[HSE06] Ce₃PtZrO₉ (No. 69): calculated smallest valence-to-conduction band separation at the same k-point = 1.94 eV
[HSE06] Ba₅Ta₄O₁₅ (No. 186): calculated bandgap energy = 4.44 eV; vs measured: Ba5Ta4O15 (P-3m1): band gap 3.98 eV (powder, UV-vis diffuse reflectance)
[r²SCAN+rVV10] Li2InGaTe4 (I-4): atomic volume = 31.1 Å3/atom
[HSE06 with spin-orbit coupling where it matters, at 300 K] copper aluminum telluride (No. 26), carriers: holes: m*_DOS,h (HSE06) = 0.43 m_0
[r2SCAN] Ca₅Ge₂Po₂ (No. 64): atomic volume = 29.2 Å3/atom
[r²SCAN+D4] Bi(TeO3)I (Pnma): magnetic moment = 0.00 μB per atom
[HSE06] BaTa2O6 (P-31m): calculated bandgap energy = 5.96 eV; vs measured: BaTa2O6 (orthorhombic): band gap 4.1 eV
[r2SCAN] alpha-Ga4GeO8 (C2/m): atomic volume = 10.8 Å3/atom; vs measured: volume 10.84 Å³/atom (diffraction)
[r2SCAN] Sc₃Hf₂B₄N₃(10-12) slab (No. 156): surface energy γ = 2.59 J/m²
[HSE06] SrSO4 (P21/c): static dielectric constant κ = 10.3; vs measured: SrSO4 (celestine, Pnma): static permittivity 7.7 (single crystal, principal axis 1)
[HSE06] CaAlSnN3 (R3m): ΔE_f = -0.69 eV per atom
[r²SCAN+rVV10] ScZrBi₂ (No. 58): crystal density = 8.49 g cm⁻³, signed distance to the hull of all other phases (positive above) = 32 meV atom⁻¹, cohesive energy = 4.48 eV per atom, total density of states (TDOS) at E_F = 0.50 per eV per atom